Crystal & Space group & Case & Method & Remark & Result & measured \\
\hline
SrO2 & Pnma & +1.5% biaxial strain in the (010) plane & DFT (LDA) & - & calculated smallest direct gap 2.688 eV & - \\
rhombohedral YAlB$_{2}$O$_{6}$ & R$\bar{3}$ & - & DFT-PBEsol & - & shear modulus (Hill average) 83.16 GPa; Young's modulus (Hill average) 215.7 GPa; elastic constant C11 369.6 GPa; elastic constant C12 129.5 GPa; elastic constant C13 109.3 GPa & - \\
trigonal Si$_{9}$C$_{7}$ & P3m1 & - & r²SCAN+rVV10 & doubtful: the cell's symmetry or starting geometry may have kept it from a lower structure & density of states within about 0.4 eV of the Fermi level 0.182 states/eV per atom & - \\
B8 BaO & - & biaxial ε$_{∥}$ = -1.6%, (11$\bar{2}$0) plane & WC & - & energy relative to the unstrained cell 4.388 meV/atom; mean in-plane stress, positive in tension -2.156 GPa & - \\
orthorhombic Ca$_{3}$Ti$_{2}$O$_{7}$ & Cmc2$_{1}$ & under 10 GPa pressure & DFT-r2SCAN & - & lattice constant a 19.18 Å; lattice constant b 5.316 Å; lattice constant c 5.339 Å; density 4.001 g/cm³; mean distance to the nearest neighbour 2.004 Å; shortest distance from O to its first shell of neighbours 1.908 Å & Ca3Ti2O7 (Cmc21): a = 19.507 Å (295 K, powder XRD, on the paper's own axes); Ca3Ti2O7 (Cmc21) at ambient pressure: density 3.75 g/cm³ (annealed at 1200 C) \\
Ru3Co3Ni & I4mm & -3% biaxial strain in the (001) plane & DFT-PBEsol & - & density of states within about 0.2 eV of the Fermi level 1.326 states/eV per atom; spin polarisation near the Fermi level -11.02 %; largest spin moment on one atom 1.065 μB; energy relative to the unstrained cell 29.30 meV/atom; mean in-plane stress, positive in tension -14.19 GPa & - \\
orthorhombic Ta$_{2}$MoO$_{8}$ & Cmm2 & - & DFT-r2SCAN & - & volume 14 Å³/atom & - \\
NbAs & I41md & +0.75% shear strain between [100] and [001] & DFT (LDA) & - & energy relative to the unstrained cell 0.140 meV/atom; shear stress 0.499 GPa & - \\
IrCoNi2Al4 & I4mm & - & DFT-r2SCAN & - & formation energy -0.7 eV/atom & - \\
tetragonal MgGeP$_{2}$ & I$\bar{4}$2d & +3% (001) biaxial strain, out-of-plane dimension fixed & HSE12 & - & onset of strong absorption (10 per μm) 2.899 eV; reflectance at 589 nm 27.33 %; refractive index at 589 nm 3.191; extinction coefficient at 589 nm 0.000; refractive index at 193 nm 1.977; extinction coefficient at 193 nm 2.533 & - \\
trigonal Al$_{3}$B$_{3}$N$_{3}$SbP$_{2}$ & P31m & biaxial ε$_{∥}$ = +1.5%, (0001) plane & DFT-HSE06 & - & volume 13 Å³/atom & - \\
trigonal CrCdO$_{6}$I & P$\bar{3}$1m & - & MS-B86bl & - & largest spin moment on one atom 1.720 μB & - \\
fluorite-type NpH$_{2}$ & - & biaxial ε$_{∥}$ = +2.4%, (001) plane & TASK & not the ground state & density of states within about 0.2 eV of the Fermi level 1.182 states/eV per atom; mean Fermi velocity 1.657 10⁵ m/s; spin polarisation near the Fermi level 81.91 %; largest spin moment on one atom 4.097 μB & - \\
hexagonal CrP$_{2}$ & P6$_{3}$/mmc & - & MS2 & - & formation energy -0.2 eV/atom & - \\
tetragonal Zr$_{2}$CrAg & P4/mmm & biaxial ε$_{∥}$ = +1%, (001) plane & DFT-r2SCAN & - & strain normal to the (001) plane -1.625 % & - \\
trigonal Ti$_{3}$MoAl$_{2}$ & P$\bar{3}$m1 & - & PET-OMAD-S (machine-learned potential) & - & bulk modulus 135 GPa & - \\